First-principles data

Task: estimate the DFT-r2SCAN result for SrBeScF7 in P21/m.
Answer: clamped-ion permittivity ε_∞ computed with the r2SCAN functional 1.93

Task: estimate the DFT-r2SCAN result for ThZr2O6 in #15.
Answer: clamped-ion permittivity ε_∞ computed with the r2SCAN functional 4.65

Q: What does DFT-r2SCAN give for LuBiO3 in Pnma?
A: The clamped-ion permittivity ε_∞ computed with the r2SCAN functional is 5.33.

Q: What does DFT-r2SCAN give for monoclinic thallium gallium disulfide in #15?
A: The clamped-ion permittivity ε_∞ computed with the r2SCAN functional is 6.32.
As measured, it has an electronic permittivity of 6.35 (in the basal plane, 300 K, Wemple-DiDomenico fit to the visible and near-infrared index).

Task: estimate the DFT-r2SCAN result for Cs2P4O11 in #5.
Answer: clamped-ion permittivity ε_∞ computed with the r2SCAN functional 2.27

Task: estimate the DFT-r2SCAN result for Cs3SbS4 (cesium tetrathioantimonate) in #62.
Answer: clamped-ion permittivity ε_∞ computed with the r2SCAN functional 3.57

Q: What does DFT-r2SCAN give for PdICl in #7?
A: The clamped-ion permittivity ε_∞ computed with the r2SCAN functional is 8.60.

Q: What does DFT-r2SCAN give for SrCa2SiH2 in #62?
A: The clamped-ion permittivity ε_∞ computed with the r2SCAN functional is 10.16.

Task: estimate the DFT-r2SCAN result for MoSi2P4 in P63/mmc.
Answer: clamped-ion permittivity ε_∞ computed with the r2SCAN functional 11.89

Q: What does DFT-r2SCAN give for Tl2HgS2 in #12?
A: The clamped-ion permittivity ε_∞ computed with the r2SCAN functional is 9.64.

Task: estimate the DFT-r2SCAN result for TlInSe2 (thallium indium diselenide) in #140.
Answer: clamped-ion permittivity ε_∞ computed with the r2SCAN functional 8.84

Task: estimate the DFT-r2SCAN result for Cs2TiSb2S6 in #147.
Answer: clamped-ion permittivity ε_∞ computed with the r2SCAN functional 7.55

Q: What does DFT-r2SCAN give for Ra(PF6)2 in P-4m2?
A: The clamped-ion permittivity ε_∞ computed with the r2SCAN functional is 1.83.

Q: What does DFT-r2SCAN give for BeHfN2 in P3m1?
A: The clamped-ion permittivity ε_∞ computed with the r2SCAN functional is 6.92.

Q: What does DFT-r2SCAN give for BeB2C2 in Cc?
A: The clamped-ion permittivity ε_∞ computed with the r2SCAN functional is 7.25.

Q: What does DFT-r2SCAN give for NaLiBa2F6 in #225?
A: The clamped-ion permittivity ε_∞ computed with the r2SCAN functional is 2.45.

Q: What does DFT-r2SCAN give for Sr2CoH5 in #107?
A: The clamped-ion permittivity ε_∞ computed with the r2SCAN functional is 8.68.

Task: estimate the DFT-r2SCAN result for defect chalcopyrite zinc thiogallate in #82.
Answer: clamped-ion permittivity ε_∞ computed with the r2SCAN functional 5.49

Q: What does DFT-r2SCAN give for Mg3Nb6O11 in P-3m1?
A: The clamped-ion permittivity ε_∞ computed with the r2SCAN functional is 6.81.

Task: estimate the DFT-r2SCAN result for Li(NH3)Cl (lithium chloride monoammoniate) in #36.
Answer: clamped-ion permittivity ε_∞ computed with the r2SCAN functional 2.34

Task: estimate the DFT-r2SCAN result for NaHPO3F in Cc.
Answer: clamped-ion permittivity ε_∞ computed with the r2SCAN functional 2.05

Q: What does DFT-r2SCAN give for SnAs2S in #31?
A: The clamped-ion permittivity ε_∞ computed with the r2SCAN functional is 14.41.

Q: What does DFT-r2SCAN give for Na7Lu7Cd2O16 in #16?
A: The clamped-ion permittivity ε_∞ computed with the r2SCAN functional is 3.74.

Task: estimate the DFT-r2SCAN result for claudetite (arsenic(III) oxide) in #14.
Answer: clamped-ion permittivity ε_∞ computed with the r2SCAN functional 3.82

Q: What does DFT-r2SCAN give for Ca(N3)2 (calcium azide) in #2?
A: The clamped-ion permittivity ε_∞ computed with the r2SCAN functional is 2.51.

Q: What does DFT-r2SCAN give for ScWO4 in C2/m?
A: The clamped-ion permittivity ε_∞ computed with the r2SCAN functional is 5.76.

Q: What does DFT-r2SCAN give for LaYV2O8 in #119?
A: The clamped-ion permittivity ε_∞ computed with the r2SCAN functional is 3.95.

Task: estimate the DFT-r2SCAN result for RbCdCl3 (rubidium cadmium chloride) in #123.
Answer: clamped-ion permittivity ε_∞ computed with the r2SCAN functional 3.11

Q: What does DFT-r2SCAN give for Li2ZrF6 (lithium hexafluorozirconate) in #162?
A: The clamped-ion permittivity ε_∞ computed with the r2SCAN functional is 2.27.

Task: estimate the DFT-r2SCAN result for Cs2GaH3 in Cmcm.
Answer: clamped-ion permittivity ε_∞ computed with the r2SCAN functional 4.33

Task: estimate the DFT-r2SCAN result for NaBC in #187.
Answer: clamped-ion permittivity ε_∞ computed with the r2SCAN functional 7.76

Task: estimate the DFT-r2SCAN result for Li2ZrN2 (lithium zirconium nitride) in #164.
Answer: clamped-ion permittivity ε_∞ computed with the r2SCAN functional 6.81